First-principles data

Within r2SCAN meta-GGA, PtAg₃ (Pm3̄m) is found to have a formation energy per atom of -0.02 eV/atom.
BaSrCaSnO (Pmmm) (periodic 1/1 multilayer) was studied in r2SCAN meta-GGA, where its V/N equals 27.7 A^3/atom.
CuBSeS (I2₁2₁2₁) (periodic 1/1 multilayer) was studied in DFT-LDA, where its V/N equals 14.7 A^3/atom.
Within PET-OMat-S (machine-learned potential), MnAlB (C2/m) is found to have a formation energy per atom of -0.31 eV/atom.
CaYSeS (P4/mmm) (periodic 1/1 multilayer) was studied in r2SCAN meta-GGA, where its density of electronic states g(E) within roughly 0.4 eV on either side of the Fermi level equals 0.298 states/eV per atom.
Within r2SCAN meta-GGA, Ir₂Pb₃ (P3̄m1) is found to have a density of electronic states g(E) within roughly 0.4 eV on either side of the Fermi level of 0.467 states/eV per atom.
Within DFT (PBEsol), Ba₂Au₂GaSn (P2₁/c) (periodic 2/2 multilayer) is found to have a formation energy per atom of -0.66 eV/atom.
Within r2SCAN meta-GGA, RhSbS (P2₁3) is found to have an electron effective mass m* of 2.26 m₀.
ZrTa2NiSi4 (Pm) was studied in LAK, where its density of electronic states g(E) within roughly 0.4 eV on either side of the Fermi level equals 0.323 states/eV per atom.
Co₂PtCu₃ (Amm2) was studied in DFT-LDA, where its computed band gap equals 0.00 eV.
Within HSE06 hybrid DFT, ZrPdGa (P6₃/mmc) is found to have a density of electronic states g(E) within roughly 0.4 eV on either side of the Fermi level of 0.437 states/eV per atom.
Within DFT (PBEsol), FeCoNiPt (Pmm2) (periodic 1/1 multilayer) is found to have a net magnetic moment μ of 1.37 μ_B/atom. In experiments on FeCoNiPt (alloy, Fm-3m), the saturation moment per atom is 1.452 μB (50 K, isothermal magnetization).
Within HSE06+D3, an atomically thin sheet of ZrSeHI is found to have a cell parameter a of 3.671 Å and a thickness excluding van der Waals radii of 3.799 Å.
KNaCu2Te2 (P-3m1) was studied in DFT (PBEsol), where its elastic stiffness constant C33 equals 31.81 GPa, its elastic stiffness constant C44 equals 13.05 GPa, its Voigt-Reuss-Hill Poisson ratio ν_VRH equals 0.255, its longitudinal sound speed in the polycrystalline material equals 3.576 km/s, its transverse sound velocity vt of the polycrystalline aggregate equals 2.052 km/s and its θD from elastic constants equals 230.4 K.
TaNb2WGa2 (P4mm) (1 + 1 superlattice) was studied in OFR2, where its V/N equals 16.4 A^3/atom.
rock-salt MnSe was studied in HSE06 hybrid DFT (remark: not the ground state), where its computed band gap equals 1.04 eV. In experiments on it, the band gap is 2.5 eV (NaCl type).
NbWB₄ (R3̄m) (periodic 2/2 multilayer) was studied in MGGAC, where its density of electronic states g(E) within roughly 0.4 eV on either side of the Fermi level equals 0.245 states/eV per atom.
Within MACE-MPA-0 (machine-learned potential), HfTiAg₂ (P2₁/m) (periodic 2/2 multilayer) (remark: doubtful: it relaxed to a cell whose proportions differ from the given one's by over 8%) is found to have a bulk modulus B of 105 GPa.
LiAuS (Cmcm) was studied in HSE06 hybrid DFT, where its V/N equals 22.7 A^3/atom. In experiments on LiAuS (Fddd), the volume is 18.69 Å³/atom (153 K, diffraction).
Within SevenNet-l3i5 (machine-learned potential), TaNbV2Cr2 (P-4m2) (2 + 2 superlattice) is found to have a V/N of 14.6 A^3/atom.
CaUSi₄ (I4̄m2) (periodic 1/1 multilayer) was studied in PET-OMat-S (machine-learned potential), where its θD from elastic constants equals 337.1 K.
Within r2SCAN meta-GGA, ScGaInAlN₄ (P1) (periodic 2/2 multilayer) is found to have a spectral reflectance at 589 nm of 18.52 %, a n at 589 nm of 2.511, an absorption index k at 589 nm of 0.000, a n at 193 nm of 2.379 and an absorption index k at 193 nm of 1.663.
Within DFT (PBEsol), LaZr₂Pd₂ (I4/mmm) is found to have a density of electronic states g(E) within roughly 0.4 eV on either side of the Fermi level of 0.879 states/eV per atom.
An atomically thin sheet of InGaSSe₂ (double layer, interlayer rotation 180°, Se at the Ga top site) was studied in r2SCAN-L, where its computed band gap equals 0.00 eV.
MgCu₂SnTe₄ (P4̄2m) was studied in DFT (PBEsol), where its formation energy per atom equals -0.26 eV/atom.
Within TASK, Ni₂TeSe₃S₃ (P31m) (periodic 1/1 multilayer) is found to have a density of electronic states g(E) within roughly 0.4 eV on either side of the Fermi level of 0.509 states/eV per atom.
Within r2SCAN meta-GGA, CaFeRuNi₃ (P6/mmm) (periodic 1/1 multilayer) is found to have a density of electronic states g(E) within roughly 0.4 eV on either side of the Fermi level of 0.690 states/eV per atom, a spin polarization near EF of -36.39 % and a maximum site-projected spin moment of 3.070 μB.
Within PBEsol+DMFT, Au2MnRhS4 (P2/c) (2 + 2 superlattice) is found to have a largest persistent d-electron local moment in the paramagnet of 2.481 μB and a largest instantaneous d-electron local moment of 2.821 μB.
TiCoNiAl₂ (Pm) (periodic 1/1 multilayer) was studied in r2SCAN meta-GGA, where its net magnetic moment μ equals 0.23 μ_B/atom.
Within r2SCAN meta-GGA, Fe4MnCoPt4Ni2 (P4mm) (2 + 2 superlattice) is found to have a net magnetic moment μ of 1.78 μ_B/atom.
Nb₂Cu (I4/mcm) was studied in DFT (PBEsol), where its computed band gap equals 0.00 eV.
Within DFT (PBEsol), TaCo₄Cu (F4̄3m) is found to have a net magnetic moment μ of 0.45 μ_B/atom.